Computed values

Compound & Space group & Case & Method & Remark & Result & experimental value \\
\hline
tetragonal TiCoAgAl & I-4m2, No. 119 & - & PET-OMat-S (machine-learned potential) & doubtful: the cell is unstable against strain in DFT & elastic tensor component C11 115.8 GPa; elastic tensor component C12 158.0 GPa; elastic tensor component C13 117.2 GPa; elastic tensor component C33 147.3 GPa; elastic tensor component C44 37.44 GPa & - \\
MgAg2SnS4 & P-42m & - & PBEsol & without LO-TO splitting & highest-frequency Γ mode without LO–TO splitting 338 cm^-1 & - \\
CsRbReO4 & I-4 & - & LDA & - & maximum site-projected spin moment 0.529 μB & - \\
Pt4B & R-3m & - & HSE06 & doubtful: it includes the strain energy of another functional's geometry & formation enthalpy -0.22 eV/atom & - \\
orthorhombic Nb3W2Mo3 & Immm, No. 71 & +2% (001) biaxial strain & r2SCAN & - & electronic DOS in a window of about ±0.2 eV centered on the Fermi energy 0.465 states/eV per atom; strain energy Es 15.46 meV atom⁻¹; average in-plane stress (tensile positive) 7.143 GPa & - \\
rhombohedral Sc4Ag2TlAl & R-3m, No. 166 & - & BEEF-vdW & - & electronic DOS in a window of about ±0.2 eV centered on the Fermi energy 0.886 states/eV per atom & - \\
triclinic Ag2Mo2O7 & - & - & r2SCAN & - & volume per atom 13.5 A^3/atom & volume 13.37 Å³/atom (diffraction) \\
CaPt2AlSn & P4/nmm & - & PBEsol & - & minimum optical phonon frequency ω_min at the Γ point (imaginary modes negative) 43.18 cm^-1 & - \\
trigonal In6NP4As & P3m1, No. 156 & - & BEEF-vdW & - & elastic tensor component C44 25.29 GPa; VRH Poisson's ratio 0.295; Vickers hardness predicted by an empirical model 4.171 GPa; polycrystalline P-wave velocity 4.407 km/s; transverse acoustic velocity vT in polycrystalline form 2.377 km/s; Debye temperature from elastic wave velocities 268.3 K & - \\
orthorhombic Pt3Hg5 & Cmmm, No. 65 & - & r2SCAN-L & - & electronic DOS in a window of about ±0.2 eV centered on the Fermi energy 0.303 states/eV per atom & - \\
rhombohedral C & R-3m, No. 166 & -1% [0001] uniaxial strain & r2SCAN+rVV10 & - & unit cell dimension a 2.455 Å; unit-cell edge length c 20.29 Å; density 2.260 g cm⁻³; average nearest-neighbor distance 1.417 Å; minimum first-shell coordination distance d_min of C 1.417 Å; first-shell C bond distance (max.) 1.417 Å & unstrained C (hexagonal, P63/mmc): density 2.26 g/cm³ (293 K) \\
tetragonal WMoGeSi3 & P4mm, No. 99 & +1.5% (001) biaxial strain & r2SCAN & - & volume per atom 14.2 A^3/atom & - \\
tetragonal Sb2InSn & P4/mmm, No. 123 & -1% (001) biaxial strain & LDA & doubtful: the k-mesh, or the interpolation on it, may be too coarse & electronic DOS in a window of about ±0.2 eV centered on the Fermi energy 0.538 states/eV per atom; mean carrier speed at the Fermi energy 8.397 10⁵ m/s & - \\
CdIn2SiO6 & R3 & R3 order with 38% unlike pairs & r2SCAN & - & volume per atom 11.2 A^3/atom & - \\
InF3 & R-3c & -3% biaxial strain in the (0001) plane & LDA & - & CBM effective mass 0.60 m_0 & - \\
rhombohedral Ga2SeTe2 & R3m, No. 160 & - & r2SCAN+rVV10 & - & formation enthalpy -0.29 eV/atom & - \\
orthorhombic C6H18AlCl3N2 & Pnma, No. 62 & -1% [100] uniaxial strain & r2SCAN+D3(BJ) & - & strain energy Es 0.001 meV atom⁻¹; uniaxial normal stress (compression negative) -0.058 GPa & - \\
Hf2Zr2S7Se & P3m1 & - & r2SCAN+D3(BJ) & - & CBM effective mass 0.69 m_0 & - \\
cubic LaGa2 & Fd-3m, No. 227 & - & HSE06 & - & formation enthalpy -0.67 eV/atom & LaGa2 (P6/mmm): formation enthalpy -207 kJ/mol (298.15 K, liquid gallium solution calorimetry) \\
InAl3P3Sb & Pmm2 & +1% uniaxial strain along [001] & rSCAN & - & volume per atom 23.8 A^3/atom & - \\
hexagonal YbPd3B2 & P6/mmm, No. 191 & - & PBEsol & - & volume per atom 13.3 A^3/atom & - \\
monoclinic MoSe2 & C2/m, No. 12 & - & r2SCAN+rVV10 & - & volume per atom 21.1 A^3/atom & - \\
triclinic C14H4S12 & P-1, No. 2 & at 4 GPa & CHGNet 0.3.0+D3(BJ) (machine-learned potential) & - & volume per atom 12.2 A^3/atom & C14H4S12 (P-1) at ambient pressure: volume 15.67 Å³/atom (292 K, diffraction) \\
WC-type ZrTe & - & - & PBEsol & - & electronic DOS in a window of about ±0.2 eV centered on the Fermi energy 0.156 states/eV per atom; mean carrier speed at the Fermi energy 2.891 10⁵ m/s & - \\